C18H20N2Se2 (P-1): theory against experiment

Volume
- calculated, r²SCAN+rVV10: 9.56 Å³/atom
- experiment: 10.30 Å³/atom (296 K, diffraction)